Simulation summary

Crystal & Space group & System & expt. & Functional & Remark & Result \\
\hline
hydrogen & I4/mmm, #139 & +2.4% uniaxial strain parallel to [001] & - & rev-vdW-DF2 & - & average transverse strain -1.444 % \\
Cd$_{2}$HgZn$_{3}$Te$_{6}$ & P3m1, #156 & - & - & PBEsol & - & average volume per atom 31 Å³/atom \\
GeSSe & - & two-dimensional crystal, keeping the SnSSe lattice & - & HSE06@PBE & doubtful & electron affinity χ 5.6 eV \\
Ge$_{5}$SiN$_{8}$ & I$\bar{4}$, #82 & - & - & PBEsol & - & average electronic part of the relative permittivity 5.651; orientationally averaged refractive index in the long-wavelength limit 2.377; birefringence (n$_{e}$ − n$_{o}$) -0.004 \\
Nb4CN3 & Cm & - & - & SCAN & - & calculated energy gap 0.0 eV \\
MoSSe & - & two-dimensional crystal, biaxial in-plane strain ε = +2% & - & PBEsol & doubtful & electron affinity χ 3.9 eV \\
MgAl$_{2}$ZrO$_{6}$ & R32, #155 & 4.5 GPa & - & HSE06@PBE & - & calculated energy gap 5.7 eV \\
CsRb2Fe2F7 & I4/mmm & - & - & r2SCAN & - & magnetic moment 0.0 μ_B/atom \\
MgS & P63mc & -1% uniaxial strain along [1-100] & unstrained MgS (Fm-3m): volume 17.61 Å³/atom (diffraction) & PBEsol+D3 & - & average volume per atom 22 Å³/atom \\
PtPdSi & F-43m & - & - & r2SCAN & - & incompressibility 202 GPa \\
CuCdInO$_{3}$ & P3m1, #156 & 20 GPa & - & LDA (VWN) & - & D(E) averaged from about 0.2 eV below to about 0.2 eV above E$_{F}$ 0.291 states/eV per atom \\
dicalcium ruthenate & Cmce, #64 & - & Ca2RuO4 (Pbca): volume 12.69 Å³/atom (diffraction) & r2SCAN & - & average volume per atom 12 Å³/atom \\
Ga3AlN3Sb & P3m1 & - & - & MACE-MPA-0 (machine-learned potential) & doubtful: it relaxed to a cell whose proportions differ from the given one's by over 8%; without LO-TO splitting & highest-frequency Γ mode without LO–TO splitting 596 cm^-1 \\
zinc blende indium phosphide & F$\bar{4}$3m, #216 & - & shear modulus 34 GPa, Young's modulus 93.8 GPa (zincblende, isotropic polycrystal average), C11 101.1 GPa (298 K), C12 57.6 GPa (cubic ZnS structure), C44 46 GPa (single crystal, 298 K) & LDA & - & arithmetic mean of the Voigt and Reuss shear moduli 33.91 GPa; VRH-averaged elastic modulus E 87.80 GPa; C$_{11}$ 100.3 GPa; C$_{12}$ 56.72 GPa; C$_{44}$ 45.62 GPa \\
germanium telluride & - & two-dimensional crystal & - & HSE06 & - & electron affinity χ 3.3 eV \\
MgY$_{2}$NiAg & Cmmm, #65 & - & - & PET-OMat-S (machine-learned potential) & - & heat of formation -0.4 eV/atom \\
KLaBiTaO6 & P4mm & - & - & PBE & doubtful: it includes the strain energy of another functional's geometry & heat of formation -2.4 eV/atom \\
Ni$_{4}$GeSi$_{3}$ & Pm, #6 & - & - & MACE-MPA-0 (machine-learned potential) & without LO-TO splitting & highest-frequency Γ mode without LO–TO splitting 359 cm^-1 \\
Cd$_{2}$ZnS$_{2}$Se & P3m1, #156 & - & - & GW (G0W0@PBE) & - & calculated direct gap E$_{g}$,dir 1.177 eV \\
GeSi2N4 & Pm & +3% biaxial strain in the (001) plane, other dimensions held & - & GFN1-xTB (tight binding) & - & directionally averaged hole effective mass (harmonic mean) 1.934 mₑ; total energy per atom referenced to zero strain 23.68 meV per atom; average in-plane stress (tensile positive) 10.21 GPa \\
Ni$_{2}$Sn & P6$_{3}$/mmc, #194 & - & - & r2SCAN & - & average volume per atom 14 Å³/atom \\
BaBiO$_{2}$Cl & Cmcm, #63 & (001)-plane biaxial strain: +2%, cell clamped out of plane & - & LDA & - & average nearest-neighbour interatomic distance 2.484 Å; shortest O–neighbor distance in the first coordination shell 2.183 Å; longest O–neighbour distance in the first coordination sphere 2.183 Å \\
Ga$_{8}$Se$_{7}$S & P3m1, #156 & under biaxial strain of -1.2% in the (0001) plane & - & PBE+D3(BJ) & - & average volume per atom 24 Å³/atom \\
TiVCN & R3m & - & - & PBE & - & ρ 5.518 g/cc; average nearest-neighbour interatomic distance 2.094 Å; a 2.978 Å; unit-cell parameter c 14.67 Å; average distance from the V site to its 6 nearest neighbors 2.096 Å \\
CdZnS$_{2}$ & R3m, #160 & - & - & PET-OMat-S (machine-learned potential) & - & relative energy vs. the P$\bar{6}$m2 polymorph -163.3 meV per atom \\
zinc-blende CdS & F-43m & - & CdS (F-43m): highest zone-centre phonon 246 cm⁻¹ (film, 4.1 nm, 100 K, in situ resonant Raman) & PBE & without LO-TO splitting & highest-frequency Γ mode without LO–TO splitting 218 cm^-1 \\
VSSe & - & two-dimensional crystal & - & LDA & doubtful & electron work function 5.9 eV \\
SrZn2Ge2 & I4/mmm & -2% uniaxial strain along [100] & unstrained SrZn2Ge2 (I4/mmm): a = 4.391, c = 10.632 Å (powder XRD) & r2SCAN & - & unit-cell parameter c 10.61 Å; ρ 6.020 g/cc; average nearest-neighbour interatomic distance 2.707 Å; shortest Zn–neighbor distance in the first coordination shell 2.557 Å; longest Zn–neighbour distance in the first coordination sphere 2.593 Å; average transverse strain 0.507 % \\
CoPtNi2Si4 & Pm & +2% biaxial strain in the (001) plane & - & r2SCAN & - & calculated energy gap 0.0 eV \\
PtNi2Si6 & P-3m1 & - & - & SevenNet-0 (machine-learned potential) & - & lowest ω$_{opt}$(Γ) (< 0 if imaginary) 30.50 cm^-1 \\
HfZrSn2S8 & C2/m & - & - & HSE03 & - & calculated direct gap E$_{g}$,dir 1.010 eV \\
EuSrVO4 & #107 & - & - & LAK & - & maximum local spin moment 6.232 Bohr magnetons \\